Calculated properties

PET-OMAD-S (machine-learned potential) gives ScGaGe (space group P63/mmc) a formation enthalpy of -0.47 eV/atom. r2SCAN meta-GGA predicts that In2PN (space group P-4m2) has a formation enthalpy of -0.07 eV/atom. DFT (PBEsol) predicts that tetragonal calcium titanate (remark: doubtful: it includes the strain energy of another functional's geometry) has a formation enthalpy of -3.25 eV/atom. In experiments on CaTiO3 (perovskite, Pnma), the formation enthalpy is -1660.8 kJ/mol (298 K). r2SCAN+rVV10 gives VPbSSe3 (space group P3m1, no. 156) (remark: doubtful: it includes the strain energy of another functional's geometry) a formation enthalpy of -0.41 eV/atom. DFT (PBE) gives Ru2PtNiGe4 (ruthenium platinum nickel germanide) (space group Pm, no. 6) a formation enthalpy of -0.34 eV/atom. PET-OMat-S (machine-learned potential) gives C15 TiCo2 (space group Fd-3m) a formation enthalpy of -0.31 eV/atom. DFT (PBE) gives LaYFe2O6 (space group P4/mmm) a formation enthalpy of -2.29 eV/atom. optB88-vdW predicts that MnCl2 (space group C2/m) has a formation enthalpy of -1.36 eV/atom. When MnCl2 (R-3m) is measured, the formation enthalpy is -481.4 kJ/mol (298 K, quoted from the National Bureau of Standards tables). DFT (PBEsol) gives cubic perovskite SZO a formation enthalpy of -3.34 eV/atom. In the lab, SrZrO3 (orthorhombic perovskite, Pnma) shows a formation enthalpy of -1768 kJ/mol (powder, 298.15 K, emf third-law analysis combined with binary oxide data). DFT (PBEsol) gives Sr2LaNbO6 (strontium lanthanum niobium oxide) (space group P4/mmm, no. 123) a formation enthalpy of -2.79 eV/atom. PET-OMAD-S+D3(BJ) (machine-learned potential) predicts that TaMo2ReS8 (tantalum molybdenum rhenium sulfide) (space group Pmm2, no. 25) has a formation enthalpy of -1.07 eV/atom. DFT (PBEsol) gives Mg2CrB6 (space group P6/mmm) a formation enthalpy of -0.21 eV/atom. PET-MAD-S 1.6 (machine-learned potential) gives W2MoN3 (tungsten molybdenum nitride) (space group P3m1, no. 156) a formation enthalpy of -0.19 eV/atom. r2SCAN+D3(BJ) gives LaAgSeTe (space group R3m, no. 160) (remark: doubtful: it includes the strain energy of another functional's geometry) a formation enthalpy of -1.29 eV/atom. DFT (PBEsol) gives PtCoNi2Ge2Si2 (space group Pm) a formation enthalpy of -0.48 eV/atom. DFT (PBE) predicts that NdCo3In6 (space group Pmmn) has a formation enthalpy of -0.14 eV/atom. SevenNet-l3i5 (machine-learned potential) gives NbReS2Se2 (space group P3m1, no. 156) (remark: doubtful: it includes the strain energy of another functional's geometry) a formation enthalpy of -0.55 eV/atom. SevenNet-l3i5 (machine-learned potential) predicts that MoNbN2 (space group P-6m2) has a formation enthalpy of -0.59 eV/atom. SevenNet-l3i5 (machine-learned potential) predicts that CaSrSn2Se6 (space group Imm2) has a formation enthalpy of -0.86 eV/atom. r2SCAN meta-GGA gives GeSnO4 (space group P6_3mc, no. 186) a formation enthalpy of -1.50 eV/atom. rev-vdW-DF2 gives AuSbF4 (space group Cmmm, no. 65) a formation enthalpy of -1.48 eV/atom. DFT (PBEsol) predicts that KAlSTe (space group Pmm2, no. 25) has a formation enthalpy of -0.83 eV/atom. DFT-LDA gives tetrairon nitride (Fe4N) (space group P-43m, no. 215) (remark: doubtful: it includes the strain energy of another functional's geometry) a formation enthalpy of 0.11 eV/atom. Measurements on it find a formation enthalpy of -11.1 kJ/mol, or -0.023 eV/atom (cubic, 298 K). r2SCAN meta-GGA gives CTi2O6 (space group C222, no. 21) (remark: doubtful: it includes the strain energy of another functional's geometry) a formation enthalpy of -2.46 eV/atom.